Simulation summary

## Li3Al2 [R-3m], (0001) surface, 9.4 Å film
PBE+D3(BJ) results
remark: doubtful: it includes the strain energy of another functional's geometry
surface energy: 2.1 J/m2

## GaAs, Te substituting for As, 1 out of 16
PBE results
lattice constant a: 5.800 Å
mean distance from the doped site to its 4 nearest neighbours: 2.734 Å
change in volume per atom: 2.948 %

## monoclinic PdP2 [C2/c]
PBEsol results
volume: 16 Å³/atom

## monoclinic ZnAl6SiN8 [Pm], neutral missing Al atom (site 1 of 4), 32-atom cell, chemical potentials of the pure elements
PET-OMat-S+D3(BJ) (machine-learned potential) results
formation energy: 9.5 eV

## 3R-MoSe2 [R3m], free-standing 2D crystal, 1-layer
HSE06 results
remark: doubtful: the step to a band edge, which was taken from another method's bands, may not hold here
theoretical band gap: 2.1 eV
lab value: MoSe2 (3-layer polytype, R3m): optical gap 1.51 eV (nanostructure, 2 layers, photoluminescence)

## 1T-SnSe2 [P-3m1], sheet, 1 layer
vdW-DF-cx results
theoretical band gap: 0.7 eV
lab value: bulk SnSe2 (P-3m1): band gap 1.03 eV

## wurtzite GaN [P63mc], (10-10) surface, 11.0 Å film
PBEsol results
electron affinity: 4.1 eV
lab value: electron affinity 4.06 eV ((10-10) face, scanning tunnelling spectroscopy in vacuum)

## orthorhombic WMoTe4 [Pmn2_1]
LDA results
remark: doubtful: it includes the strain energy of another functional's geometry
formation energy: -0.2 eV/atom